First-principles data

r2SCAN run on ZrNb3C4 in No. 166 finished: magnetization M = 0.00 μB per atom
r²SCAN+rVV10 run on manganese disulphide(001) surface in No. 11 finished: specific surface energy = 0.17 J/m2
r2SCAN run on TiFe in Pm-3m finished: D_calc = 6.79 g/cc, cohesive energy per atom = 4.90 eV atom⁻¹, electronic density of states at the Fermi level N(E_F) = 0.187 per eV per atom [lab value: density 6.5 g/cm³ (298 K, as-cast)]
r2SCAN run on Fe2Sn13 in No. 2 finished: G = 18 GPa, elastic modulus = 48 GPa
r2SCAN run on Y4O5 in No. 61 finished: ΔE_f = -3.53 eV atom⁻¹
r2SCAN run on Ta2MnB4 in No. 71 finished: magnetization M = 0.00 μB per atom
r²SCAN+rVV10 run on NbVSe6 in No. 6 finished: maximum local magnetic moment = 1.30 Bohr magnetons, magnetisation μ_0M = 0.00 T, abs((N_↑ − N_↓)/(N_↑ + N_↓)) at E_F = 0.00 %, magnetic energy difference ΔE = E_other − E_FM (lowest-energy other order) = -26 meV per magnetic atom
r2SCAN run on GaHf2O4 in No. 11 finished: ΔE_f = -3.19 eV atom⁻¹
r2SCAN run on BaSb2Te4(0001) surface in No. 166 finished: specific surface energy = 0.05 J/m2
r²SCAN+U run on LiCrHP2O7 in P-1 finished: calculated E_g = 2.54 eV
r2SCAN run on magnesium selenide in No. 93 finished: calculated E_g = 2.29 eV [lab value: MgSe (zincblende, F-43m): band gap 4.0 eV]
r2SCAN run on Pt4Si in No. 65 finished: ΔE_f = -0.47 eV atom⁻¹
r²SCAN+D4 run on S in Pa-3, (111) surface finished: specific surface energy = 0.12 J/m2
r2SCAN run on Sc2TiSi in P42/n finished: maximum local magnetic moment = 0.40 Bohr magnetons, magnetisation μ_0M = 0.29 T, abs((N_↑ − N_↓)/(N_↑ + N_↓)) at E_F = 3 %, magnetic energy difference ΔE = E_other − E_FM (lowest-energy other order) = 4.7 meV per magnetic atom
r2SCAN run on Ni2B in Cmce finished: mean atomic volume = 9.0 Å³ per atom [lab value: Ni2B (I4/mcm): volume 8.82 Å³/atom (diffraction)]
r2SCAN run on Ca2MnAl3 in R-3m finished: D_calc = 2.85 g/cc, ΔE vs. competing phases = -16 meV/atom, cohesive energy per atom = 3.35 eV atom⁻¹, electronic density of states at the Fermi level N(E_F) = 0.31 per eV per atom
r2SCAN run on Sr3LaWN5 in No. 14 finished: mean atomic volume = 18.4 Å³ per atom
r²SCAN+U run on Y2CuO4 in No. 139 finished: magnetization M = 0.00 μB per atom
r²SCAN+U run on SrMnGeO5 in No. 78 finished: D_calc = 4.82 g/cc, ΔE vs. competing phases = -25 meV/atom
r2SCAN run on Ge2MoN4 in No. 160 finished: D_calc = 6.08 g/cc, ΔE vs. competing phases = -49 meV/atom, cohesive energy per atom = 4.99 eV atom⁻¹
r²SCAN+rVV10 run on FeVS2 in No. 15 finished: ΔE_f = -0.90 eV atom⁻¹
r2SCAN run on Al2Mo3O12 in R-3c, no spin finished: ΔE_f = -2.46 eV atom⁻¹
the RPA on the volume (on r²SCAN's orbitals) run on lithium metaantimonate in No. 52 finished: equilibrium volume V_0 within the random phase approximation (RPA) = 10.76 Å³ per atom [lab value: volume 10.78 Å³/atom (diffraction)]
r2SCAN run on LiFe4N4(221) surface in No. 215 finished: specific surface energy = 0.83 J/m2
PBEsol+DMFT at 600 K with J = 0.32 eV and a fixed double counting run on NbVN2 in No. 194, j: 0.32, double counting: fixed, bands: pbesol, kelvin: 600 finished: proportion of states on the magnetic ions at the poorer edge of the DMFT band gap, defined as 0 if the gap is absent or set by a broad band = 0.00 %
r2SCAN run on Co2RhSi in F-43m finished: G = 69 GPa, elastic modulus = 188 GPa
r2SCAN run on Zr3O in P6222, (20-23) surface finished: vacuum work function = 2.98 eV
r²SCAN+rVV10 run on Sn2WO4 in Pbam finished: ΔE_f = -1.70 eV atom⁻¹
r²SCAN+U+rVV10 run on CrSi4O11 in P21 finished: calculated E_g = 1.81 eV
r²SCAN+rVV10 run on MnSb2Se5 in No. 2 (remark: the magnetic order is undecided) finished: magnetization M = 0.38 μB per atom
r2SCAN run on MgFeCuAs2 in No. 156 finished: maximum local magnetic moment = 3.14 Bohr magnetons, magnetisation μ_0M = 0.00 T, abs((N_↑ − N_↓)/(N_↑ + N_↓)) at E_F = 0.00 %, magnetic energy difference ΔE = E_other − E_FM (lowest-energy other order) = -256 meV per magnetic atom
G0W0@r²SCAN, with r²SCAN's spin-orbit correction run on LiBaSr2Sc2GaAs2O5 in No. 119, light: sun, lifetime: 1, gap: G0W0, bands: semilocal finished: calculated absorber band gap in the cell = 2.05 eV